Calculated properties

Within GGA-PBEsol, InAl5N6 (Cm) (+2.4% biaxial strain in the (100) plane, other dimensions held) (remark: doubtful) is found to have a hole effective mass (harmonic mean over directions) of 0.943 m_e. Within GGA-PBEsol, LiAg2Sb (Fm-3m) (remark: without LO-TO splitting) is found to have a highest-frequency Γ mode without LO–TO splitting of 251 cm⁻¹. Within DFT-LDA, Sc2InAl2N5 (R-3m) is found to have a theoretical lowest direct band-gap energy E_dir of 2.218 eV. SrAl2ZrO6 (P4/mmm) was studied in HSE03, where its theoretical electronic band gap equals 2.82 eV. Cu3Zn2 (R-3m) (ε_biax = +1.5% in the (0001) plane) was studied in GGA-PBE (remark: doubtful), where its density of states N(E) averaged over approximately EF ± 0.2 eV equals 0.363 states/eV per atom. InAlBi2 (R3m) (+1.6% biaxial strain in the (0001) plane) was studied in GGA-PBE (remark: doubtful), where its density of states N(E) averaged over approximately EF ± 0.2 eV equals 0.051 states/eV per atom. Within GGA-PBE, Ti2NbN3 (P-3m1) is found to have a heat of formation of -1.50 eV/atom. TiMoSe3Te (P3m1) was studied in PBE+D3(BJ), where its density of states N(E) averaged over approximately EF ± 0.2 eV equals 0.313 states/eV per atom. Within GGA-PBEsol, WS2 (P21/c) is found to have a volume of 16.8 Å3/atom. In the lab, WS2 (R3m) shows a volume of 17.74 Å³/atom (diffraction). In2GaAlO6 (R3) (+0.75% [0001] uniaxial strain) was studied in GGA-PBE, where its electron effective mass equals 0.21 m_e. Within SCAN, CaTi2SnO6 (Fm-3m) (constrained to the PbTi2SnO6 lattice) is found to have a theoretical lowest direct band-gap energy E_dir of 1.964 eV. Within GGA-PBEsol, monoclinic H2CdO2 (+2% strain along the [100] axis, no transverse cell relaxation) is found to have a strain energy per atom of 0.936 meV per atom and a σ (uniaxial, tension positive) of 1.688 GPa.